Simulation summary

- PbCdSSe (P63mc): GGA-PBE (remark: doubtful) average ε$_{∞}$ 8.293, direction-averaged n(0) 2.880
- ScBi2AlO6 (R3): GGA-PBEsol average ε$_{∞}$ 6.271
- CaY$_{2}$Te$_{2}$Se$_{2}$ (P2/m): GGA-PBEsol (remark: doubtful) average ε$_{∞}$ 8.038, direction-averaged n(0) 2.835
- hafnium zirconium nitride (Hf$_{5}$ZrN$_{8}$) (I$\bar{4}$): GGA-PBEsol average ε$_{∞}$ 6.729, direction-averaged n(0) 2.594
- KNa$_{2}$SbS$_{4}$ (I$\bar{4}$2m): AM05 average ε$_{∞}$ 4.346, direction-averaged n(0) 2.085, optical anisotropy Δn (n$_{e}$ − n$_{o}$) -0.012
- Al$_{6}$GaBP$_{8}$ (F$\bar{4}$3m): GGA-PBEsol (remark: doubtful) average ε$_{∞}$ 9.200, direction-averaged n(0) 3.033
- sodium lithium hydride (Na$_{3}$LiH$_{4}$) (Pm$\bar{3}$m): r²SCAN average ε$_{∞}$ 3.013
- magnesium zinc sulfide (Mg$_{2}$ZnS$_{3}$) (I$\bar{4}$m2): GGA-PBEsol average ε$_{∞}$ 4.696, direction-averaged n(0) 2.167, optical anisotropy Δn (n$_{e}$ − n$_{o}$) -0.034
- magnesium cadmium zinc sulfide (Mg$_{2}$CdZnS$_{4}$) (Pm): GGA-PBEsol average ε$_{∞}$ 4.997, direction-averaged n(0) 2.235
- HfZrP$_{2}$I$_{2}$ (Pm): PBE+D3(BJ) average ε$_{∞}$ 11.91, direction-averaged n(0) 3.451
- aluminum gallium nitride (Al$_{3}$GaN$_{4}$) (Pm$\bar{3}$m): GGA-PBEsol average ε$_{∞}$ 5.831
- Sc2GaAlN4 (Pm): GGA-PBE average ε$_{∞}$ 6.128
- thorium germanate (I4$_{1}$/amd): r2SCAN+D3(BJ) average ε$_{∞}$ 3.724, direction-averaged n(0) 1.930, optical anisotropy Δn (n$_{e}$ − n$_{o}$) 0.075 [experimental value: refractive index = 1.954 (at 589 nm, along c, polarizing microscope)]
- AgGaSeS (I2$_{1}$2$_{1}$2$_{1}$): GGA-PBEsol (remark: doubtful) average ε$_{∞}$ 8.899, direction-averaged n(0) 2.983
- gallium aluminum indium oxide (GaAl$_{2}$InO$_{6}$) (R3): GGA-PBEsol average ε$_{∞}$ 3.952, direction-averaged n(0) 1.988, optical anisotropy Δn (n$_{e}$ − n$_{o}$) -0.045
- yttrium scandium indium nitride (YScInN$_{3}$) (I4mm): AM05 (remark: doubtful) average ε$_{∞}$ 10.92, direction-averaged n(0) 3.305
- cesium rubidium hydride (CsRbH$_{2}$) (P4/mmm): GGA-PBEsol average ε$_{∞}$ 3.130
- magnesium zinc oxide (MgZnO$_{2}$) (P4/mmm): GGA-PBE average ε$_{∞}$ 4.309, direction-averaged n(0) 2.076
- Ga3AlIn2N6 (P31m): GGA-PBEsol (remark: doubtful) average ε$_{∞}$ 6.453, direction-averaged n(0) 2.540
- germanium diselenide (P3$_{1}$21): GGA-PBEsol (remark: doubtful) average ε$_{∞}$ 11.25, direction-averaged n(0) 3.353 [experimental value: GeSe2 (phase not stated): refractive index = 3.32 (at 589 nm, greatest principal value)]
- sodium lithium oxide (NaLi$_{7}$O$_{4}$) (P$\bar{4}$3m): GGA-PBEsol average ε$_{∞}$ 2.974, direction-averaged n(0) 1.724, optical anisotropy Δn (n$_{e}$ − n$_{o}$) 0.000
- ZrP2S6 (P42/m): GGA-PBE average ε$_{∞}$ 6.102, direction-averaged n(0) 2.470
- Lu2InSbO6 (R3): GGA-PBEsol average ε$_{∞}$ 5.385, direction-averaged n(0) 2.321, optical anisotropy Δn (n$_{e}$ − n$_{o}$) -0.086
- GaAl$_{5}$As$_{3}$P$_{3}$ (Pmm2): GGA-PBE average ε$_{∞}$ 9.298, direction-averaged n(0) 3.049